Calculated properties

fcc Ag, -1.5% biaxial strain in the (111) plane
functional: LAK
volume: 19.0 A^3/atom
measured: unstrained Ag (Fm-3m): volume = 16.87 Å³/atom (diffraction)

NbTaHf4C6 in C2/m
functional: PET-OMat-S (machine-learned potential)
B_0: 250 GPa

ordered Hg0.5Zn0.5Se in P-4m2
functional: Stillinger-Weber (force field)
volume: 25.3 A^3/atom

Ga2AlAsSe3 in Cm
functional: HSE06
lattice constant a: 13.13 Å
b-axis length: 3.898 Å
cell length c: 6.860 Å
density: 4.580 g/cm3
mean nearest-neighbour distance: 2.391 Å
lattice parameter β (conventional cell): 98.84 degrees

Al4GaN2Sb3 in I-4m2
functional: TM
volume: 19.1 A^3/atom

In5CuS4Se4 in P-42m
functional: EV93
remark: doubtful
m_h* (harmonic average over directions): 1.732 mₑ

BiInS2 in R-3m
functional: AM05
B_0: 44 GPa

CsRbLi2Mg2O4 in Cm
functional: TASK
m_e*: 0.54 mₑ

Ag2InGaSe4 in I-42m
functional: r²SCAN
remark: doubtful: the gap is so narrow that the bands may be inverted
m_h* (harmonic average over directions): 0.132 mₑ

InAlAg2SeS3 in P1
functional: SevenNet-0+D3(BJ) (machine-learned potential)
volume: 23.4 A^3/atom

Ga2Cu2Zr in I4/mmm
functional: OFR2
volume: 15.1 A^3/atom

Li2KBN2 in I4/mmm
functional: r²SCAN
average κ_L at 300 K: 4.831 W m-1 K-1
κ_L (⊥ c, 300 K): 5.280 W m-1 K-1
orientation-averaged phonon thermal conductivity at 300 K for isotopically pure material: 4.876 W m-1 K-1